Calculated properties

At the r2SCAN level, Ca2LaTi2N5 in I4/mmm, No. 139 shows a volume per atom of 15 A^3/atom.
At the r2SCAN+rVV10 level, LiMnCo2 in Fm-3m, No. 225 shows a volume per atom of 11 A^3/atom.
At the PBE level, La2Pt2Sn in P4/mbm, No. 127 shows a volume per atom of 25 A^3/atom.
At the r2SCAN level, TiNiBC in P4/nmm shows a volume per atom of 10 A^3/atom.
At the r2SCAN level, TaBeP in Pnma, No. 62 shows a volume per atom of 12 A^3/atom.
At the r2SCAN level, FrIF in I4/mmm, No. 139 shows a volume per atom of 36 A^3/atom.
At the r2SCAN level, aluminium phosphate in C2, No. 5 shows a volume per atom of 16 A^3/atom. In the lab, it shows a volume of 15.72 Å³/atom (diffraction).
At the r2SCAN level, LiLuOF2 in Pnma, No. 62 shows a volume per atom of 12 A^3/atom.
At the r2SCAN level, Co2NiGa in P4/mmm, No. 123 shows a volume per atom of 11 A^3/atom.
At the r2SCAN+U level, KLaFe2O5 in P4/mmm, No. 123 shows a volume per atom of 13 A^3/atom.
At the r2SCAN+U level, LiCr3O6 in R3 shows a volume per atom of 9 A^3/atom.
According to r2SCAN, Na6O(SO4)S in F-43m has a volume per atom of 16 A^3/atom.